Ta3VO10 (space group Pm), at 5 GPa by DFT (PBEsol) → volume per atom 13 Å³ per atom
SiSe2 (space group Ibam) by r²SCAN+D3(BJ) → volume per atom 28 Å³ per atom; vs observed: volume 28.28 Å³/atom (diffraction)
C3 Nb1 Ta2 (space group P-62c) by PET-OMat-S (machine-learned potential) → volume per atom 12 Å³ per atom
MgAg2GeTe4 (space group I-4), -2.4% biaxial strain in the (001) plane by PET-MAD-S 1.6 (machine-learned potential) → volume per atom 31 Å³ per atom
Ga1 Se1 Te1 Tl1 (space group P4mm), at 2 GPa by DFT (PBEsol) (remark: doubtful) → volume per atom 24 Å³ per atom
rutile hafnium(IV) oxide by revTPSS → volume per atom 13 Å³ per atom; vs observed: HfO2 (P21/c): volume 11.53 Å³/atom (diffraction)
Al1 As2 In3 N2 (space group C2) by DFT (r2SCAN) → volume per atom 19 Å³ per atom
Si6 Ta1 Ti1 V1 (space group P2) by DFT (PBEsol) → volume per atom 14 Å³ per atom
HfSnO4 (space group Pmn21), at 20 GPa by PET-OMat-S (machine-learned potential) → volume per atom 11 Å³ per atom
rock-salt strontium monoxide (space group Fm-3m) by PBE+D3 → volume per atom 17 Å³ per atom; vs observed: volume 17.01 Å³/atom (diffraction)
Ga5AlN6 (space group P3m1) by SevenNet-l3i5 (machine-learned potential) → volume per atom 12 Å³ per atom
InAl5N6 (space group Cm) by DFT (PBEsol) → volume per atom 11 Å³ per atom